Simulation summary

Experimentally, Al0.4Ga0.6N (alloy, wurtzite, P63mc) has a band gap of 4.22 eV (film, 295 K, optical transmission). r2SCAN+rVV10 predicts that Ga3Al2N5 (R3m) has a theoretical E_g (direct) of 2.910 eV.
HSE06+D3(BJ) gives HfTiSnS6 (No. 146) a theoretical E_g (direct) of 1.568 eV and a hole conductivity effective mass (directional harmonic mean) of 0.572 m₀.